Calculated properties

crystal	space group	case	experimental value	functional	remark	result
Hf2Mn3Fe	R-3m	-	-	HSEsol	doubtful; without LO-TO splitting	maximum zone-center phonon frequency (no LO-TO splitting) 350 cm^-1
Ge2Sn2S3Se	R3m	-	-	DFT-PBEsol	-	lowest Γ-point phonon frequency excluding acoustic modes (imaginary reported as negative) 33.51 cm^-1
SnGeC	F222	-	-	DFT-r2SCAN	-	mass density 5.972 g/cm^3; mean nearest-neighbour (NN) spacing 2.214 Å; average distance from Ge to its 2 nearest neighbors 2.006 Å; average distance from Sn to its 2 nearest neighbors 2.631 Å
Cd3S2Te	I-4m2	-	-	DFT-r2SCAN	-	average volume per atom 28.4 Å^3/atom
Ta2Cu	P2_1/m	-	-	OFR2	-	density of electronic states g(E) within roughly 0.2 eV on either side of the Fermi level 0.942 states/eV per atom
SrTe2	C2/c	-	-	DFT-PBEsol	without LO-TO splitting	maximum zone-center phonon frequency (no LO-TO splitting) 152 cm^-1
zinc-blende BeSe	F-43m	+2.4% equibiaxial strain in (111), other strain components zero	-	DFT-r2SCAN	-	mean nearest-neighbour (NN) spacing 2.249 Å; shortest Se–X distance (X in the first shell) 2.249 Å; first-shell Se bond distance (max.) 2.281 Å
BaGa2B2O7	R32	-	-	r2SCAN+D3(BJ)	doubtful	mh* (harmonic average over directions) 8.733 m_e
Cu2GeS2Se	Imm2	(001) plane strained biaxially by -0.5%	-	DFT-PBEsol	-	density of electronic states g(E) within roughly 0.2 eV on either side of the Fermi level 0.061 states/eV per atom; E_strain 0.279 meV per atom; average of the two in-plane principal stresses (tension taken as positive) -0.479 GPa
Sr2Cu2CdO2S2	I4/mmm	-	-	DFT-PBEsol	-	lowest Γ-point phonon frequency excluding acoustic modes (imaginary reported as negative) -50.05 cm^-1
MgCdTe2	P-4m2	(001) plane strained biaxially by +3%	-	r2SCAN+D3(BJ)	-	average volume per atom 34.3 Å^3/atom
MgPbSi2Sb4	I-4	-	-	AM05	doubtful: it relaxed to a cell whose proportions differ from the given one's by over 8%	calculated bandgap 0.00 eV
CsKNaLiTe2	Pmm2	-	-	DFT-PBEsol	-	highest phonon frequency at q = 0 for the cell used in the calculation 258.6 cm^-1; formation energy referenced to the P4mm phases of CsKNa2Te2 and CsKLi2Te2 20.31 meV per atom
KAuICl	R3m	-	-	DFT-HSE06	-	calculated minimum vertical band gap 4.527 eV
Ti4Co2Al3Ga3	I4/mmm	-	-	r2SCAN+SOC	-	magnetic moment per atom 0.10 Bohr magnetons per atom
CaCu2Al3	P6/mmm	-	-	GAM	-	formation energy -0.02 eV atom⁻¹
InGa2AlSb4	I-42m	-	-	sX-LDA	-	average volume per atom 29.3 Å^3/atom
TaRu2	I4/mmm	-	-	DFT-HSE06	doubtful: it includes the strain energy of another functional's geometry	formation energy -0.11 eV atom⁻¹
PdSb2	Pnnm	-	PdSb2 (pyrite, Pa-3): density 8.625 g/cm³ (298 K)	DFT-r2SCAN	-	length of lattice vector a 5.372 Å; b-axis lattice constant 6.578 Å; c lattice constant 4.066 Å; mass density 8.089 g/cm^3; mean nearest-neighbour (NN) spacing 2.665 Å
Sr2CdO2ClBr	I4mm	-	-	DFT-HSE06	doubtful: it includes the strain energy of another functional's geometry	formation energy -2.14 eV atom⁻¹
Ba2HgO2Br2	C2/m	+2.4% strain applied along the [001] axis	-	DFT-r2SCAN	-	first-shell Ba bond distance (max.) 2.654 Å; average transverse strain -0.595 %
ferroelectric NaNO2	-	-	highest zone-centre phonon 1327 cm⁻¹ (powder, Raman)	DFT-PBEsol	without LO-TO splitting	maximum zone-center phonon frequency (no LO-TO splitting) 1341 cm^-1
A-type Y2O3	P-3m1	+5.4% shear strain between [0001] and [11-20]	unstrained Y2O3 (Ia-3): highest zone-centre phonon 592 cm⁻¹ (powder, Raman)	DFT-PBEsol	without LO-TO splitting	maximum zone-center phonon frequency (no LO-TO splitting) 517 cm^-1
Hf3N4	Fd-3m	-	Hf3N4 (cubic (c-Hf3N4), I-43d): band gap 1.8 eV	DD-r2SCANH	-	calculated bandgap 1.97 eV
La2C2N4ClF	Pm	-	-	DFT-HSE06	-	calculated bandgap 4.52 eV
NaHTe	P2_1/m	-	-	DFT-PBEsol	-	formation energy -0.37 eV atom⁻¹
Cs2MgH4	I4/mmm	-	-	DFT-r2SCAN	without LO-TO splitting	maximum zone-center phonon frequency (no LO-TO splitting) 1051 cm^-1
LaYPtPd	Amm2	-	-	r2SCAN+SOC	-	average volume per atom 23.7 Å^3/atom
Sn2TiS2Se4	P-3m1	-	-	rVV10	-	average volume per atom 24.7 Å^3/atom
MgY4Ga3	P4/mmm	-	-	DFT-PBEsol	-	stiffness matrix element C33 84.74 GPa; stiffness matrix element C44 58.63 GPa; Poisson's ratio (Hill) 0.267; speed of sound (longitudinal, polycrystalline) 4.552 km/s; speed of sound (shear waves, polycrystal) 2.568 km/s; θD from elastic constants 300.3 K
VRh2Ag	Ama2	-	-	DFT-PBEsol	doubtful	intrinsic resistivity at 300 K 47.3 micro-ohm cm
VRuNi	P-6m2	-	-	HISS	-	density of electronic states g(E) within roughly 0.2 eV on either side of the Fermi level 0.479 states/eV per atom; average band velocity magnitude at EF 5.057 10⁵ m/s; Voigt–Reuss–Hill shear modulus 95.35 GPa; Young's modulus E in the Hill approximation 256.6 GPa; stiffness matrix element C11 459.1 GPa; stiffness matrix element C12 183.8 GPa